## Si7C in P-43m, No. 215
GFN1-xTB (tight binding) results
volume: 19 Å3/atom

## zinc-blende HgTe
DFT-PBEsol results
volume: 34 Å3/atom
experiment: volume = 33.85 Å³/atom (diffraction)